Simulation summary

anatase (TiO₂), uniaxial [001] strain of +1.2% by PBEsol -> a-axis lattice constant 3.760 Å, cell length c 9.667 Å, crystallographic density Dx 3.882 g/cm³, average nearest-neighbor distance 1.927 Å, minimum first-shell distance around O 1.927 Å, longest O–X distance (X = first-shell neighbor) 1.993 Å [observed: unstrained TiO2 (anatase, I41/amd): a = 3.782, c = 9.502 Å (single crystal, diffraction), density = 3.8 g/cm³]
C1 Ni1 O3 (R3̄c), ε_biax = +1% in the (0001) plane by PBE -> net magnetic moment μ 0.00 μB per atom
Ag1 Li3 Se2 (Cmme) by PBE (remark: doubtful: it includes the strain energy of another functional's geometry) -> ΔHf -0.72 eV/atom
O6 Sn1 Sr2 Ti1 (I4/m) by LDA (remark: doubtful) -> harmonic average of the effective mass of holes over crystal directions 1.849 mₑ
F1 Ga1 Mn1 O5 Sr2 (Pmmm), under +1.5% shear between [100] and [001] by PET-OMat-S (machine-learned potential) (remark: not the ground state) -> strain energy 0.830 meV/atom, shear stress 1.474 GPa
ordered Zn₀.₂₅Hg₀.₇₅S (Cm) by PBE -> atomic volume 25.3 Å³ per atom
ordered Ba₀.₅Sr₀.₅ZrO₃ (P4/mmm), uniaxial [100] strain of -0.8% by rigid-ion Morse (force field) -> strain energy 1.085 meV/atom, uniaxial stress (+ tensile, − compressive) -3.032 GPa
ordered VS₀.₅Se₁.₅ (P3m1), ε_biax = +2% in the (0001) plane by PBE+D3(BJ) -> a-axis lattice constant 3.320 Å, cell length c 11.99 Å, crystallographic density Dx 5.379 g/cm³, average nearest-neighbor distance 2.452 Å, minimum first-shell distance around V 2.366 Å, longest V–X distance (X = first-shell neighbor) 2.514 Å
S2 Se1 Zn3 (Cm), ε = -2.4% along [100], all other strain components zero by r2SCAN -> harmonic average of the effective mass of holes over crystal directions 0.426 mₑ, strain energy 5.102 meV/atom, uniaxial stress (+ tensile, − compressive) -3.172 GPa
Cu1 In1 O1 (Cmme), at p = 15 GPa by LAK -> DOS within ~0.4 eV of EF 0.241 states/eV per atom
ordered In₀.₂₅Ga₀.₇₅As₀.₅Sb₀.₅ (Pm), ε_biax = -1% in the (001) plane by PBEsol -> longest Sb–X distance (X = first-shell neighbor) 2.780 Å, (001) out-of-plane strain 0.645 %
ordered InP₀.₂₅As₀.₇₅ (P3m1) by GFN1-xTB (tight binding) -> atomic volume 27.6 Å³ per atom
InAlO3 (R3c), +0.5% biaxial strain in the (10-10) plane by LDA -> effective mass of electrons 0.27 mₑ
beta-quartz SiO₂, (101̄0) in-plane biaxial strain of +2.4%, no out-of-plane cell relaxation by optB88-vdW -> strain energy 13.92 meV/atom, avg. in-plane stress (+ = tension) 6.374 GPa
Ba1 O6 Pb1 Zr2 (P4/mmm), uniaxial [100] strain of +2% by r2SCAN -> atomic volume 14.8 Å³ per atom
F1 Sc1 Se3 Zn2 (P6̄m2), at p = 2 GPa by r2SCAN -> atomic volume 17.2 Å³ per atom
Si4 Ta3 V1 (Pmm2) by LDA -> DOS within ~0.2 eV of EF 0.395 states/eV per atom
Co8 Fe3 Pd1 (P2/m), (010) in-plane biaxial strain of +2%, no out-of-plane cell relaxation by PBEsol (remark: doubtful) -> strain energy 12.14 meV/atom
TiWPS (P-6m2) by PET-OMat-S (machine-learned potential) -> lowest optical phonon frequency at Γ (imaginary shown as negative) 59.77 cm^-1
ordered Ge₀.₂₅Si₀.₇₅O₂ (P2/m) by MACE-MPA-0+D3(BJ) (machine-learned potential) -> G_Hill 189.0 GPa, aggregate Young's modulus Y (VRH) 461.4 GPa, VRH Poisson's ratio 0.221, longitudinal wave speed cL in a polycrystal 10.57 km/s, vt (polycrystal) 6.327 km/s, θD from elastic constants 1027 K
I2 Ni1 O8, 2D form by HSEsol -> highest spin moment of any atom 1.674 Bohr magnetons
TiRuIrAl (P4mm), -1% uniaxial strain along [110] by PBEsol -> atomic volume 13.8 Å³ per atom
Se1 Te1 W1 (P6̄m2) by rev-vdW-DF2 -> atomic volume 22.9 Å³ per atom
Al1 C4 Nb6 Si1 (P6̄m2) by MACE-MPA-0 (machine-learned potential) (remark: without LO-TO splitting) -> highest Γ-point phonon frequency 560 cm^-1